DFT results

| Crystal | Space group | System | Functional | Remark | Result | experimental value |
|---|---|---|---|---|---|---|
| Ir-Zn compound Ir₃Zn | P6̄m2, hexagonal | on the lattice of Co3Zn | r2SCAN meta-GGA | - | mean nearest-neighbour (NN) spacing 2.471 Å; average of the 12 shortest interatomic distances from the Ir site 2.533 Å | - |
| MgV2Cl6 | C2/m | - | HSE06+D3(BJ) | not the ground state | theoretical bandgap energy 4.01 eV | - |
| MgHg₂SSe₂ | Cmc2₁, orthorhombic | - | HLE17 | - | theoretical bandgap energy 1.15 eV | - |
| La-Al-Sn compound LaAlSn | P6̄m2, hexagonal | - | DFT-LDA | - | mean atomic volume 25.2 Å^3/atom | - |
| SiO₂ | Ibam, orthorhombic | - | GW (G₀W₀@r2SCAN) | - | theoretical bandgap energy 8.85 eV | SiO2 (hexagonal, P3121): band gap = 8.9 eV (direct) |
| baddeleyite-type HfO₂ | - | +2% biaxial strain in the (010) plane | HSE06+BSE | - | refractive index at λ = 589 nm from the Bethe–Salpeter equation 2.220 | HfO2 (monoclinic, P21/c): refractive index = 2.01 (film, at 550 nm, spectroscopic ellipsometry) |
| BaBiAsO₆ | P312, trigonal | on the lattice of SrBiAsO6 | r2SCAN+D3(BJ) | without LO-TO splitting | highest phonon wavenumber at q = 0 (without LO–TO splitting) 709 1/cm | - |
| Hf-Fe-Ir-Ga compound HfFeIrGa | F4̄3m, cubic | - | HSE06 hybrid DFT | without LO-TO splitting | highest phonon wavenumber at q = 0 (without LO–TO splitting) 245 1/cm | - |